Computed values

wurtzite indium antimonide by DFT-PBE → volume 36.4 Å³/atom [measured: InSb (F-43m): volume 34.12 Å³/atom (diffraction)]
aluminum selenide in R3, +2.25% biaxial strain in the (0001) plane by DFT-r2SCAN → volume 25.9 Å³/atom [measured: unstrained Al2Se3 (Cc): volume 24.63 Å³/atom (diffraction)]
CsKHfF6 in P3m1, -1.2% biaxial strain in the (0001) plane by DFT-PBEsol → volume 17.5 Å³/atom
Ge3Si in R3m, -1.2% biaxial strain in the (11-20) plane by GFN1-xTB (tight binding) → volume 23.4 Å³/atom